{"compound": "PdNi2InSb", "space_group": "P3m1", "system": "at 2.5 GPa", "method": "HSE06 hybrid DFT", "density of states within about 0.2 eV of the Fermi level [states/eV per atom]": 0.372}
{"compound": "A15 Mo3Si", "space_group": "Pm-3n", "method": "r2SCAN meta-GGA", "energy of formation [eV per atom]": -0.33, "experiment": "formation enthalpy = -125.2 kJ/mol, or -0.3244 eV/atom (298 K, combustion calorimetry)"}
{"compound": "NbCoNiAl", "space_group": "F-43m", "system": "+2% uniaxial strain parallel to [111]", "method": "r2SCAN meta-GGA", "volume [Å³ per atom]": 13.4}
{"compound": "TiW2MoSi8", "space_group": "Cmmm", "method": "r2SCAN+SOC", "energy of formation [eV per atom]": -0.36}